Computed values

TiO2-II, +1.6% axial strain in the [001] direction; PBE; mean atomic volume 10.6 Å³/atom [measured: unstrained TiO2 (P42/mnm): volume = 10.39 Å³/atom (diffraction)]
ordered GaP0.5Sb0.5 [Cm, No. 8]; PET-OMat-S (machine-learned potential); mean atomic volume 20.7 Å³/atom
KAsO3 [Fd-3m, No. 227], at 16 GPa; PBE; mean atomic volume 11.5 Å³/atom [measured: KAsO3 (P21/c) at ambient pressure: volume = 17.39 Å³/atom (300 K, diffraction)]
HoFe4Si2 [Pmn21, No. 31]; PBE; mean atomic volume 13.4 Å³/atom